HSE06@PBE predicts that In₄AlP₅ in Imm2 (at 8 GPa) has a calculated direct gap Eg,dir of 2.144 eV. As measured, Al0.2In0.8P (P63mc) has a band gap of 1.8 eV (nanostructure, 300 K, broad cathodoluminescence peak assigned to the shell).
DFT (PBEsol) gives KLuTi₂O₆ in Amm2 a calculated band gap of 2.38 eV.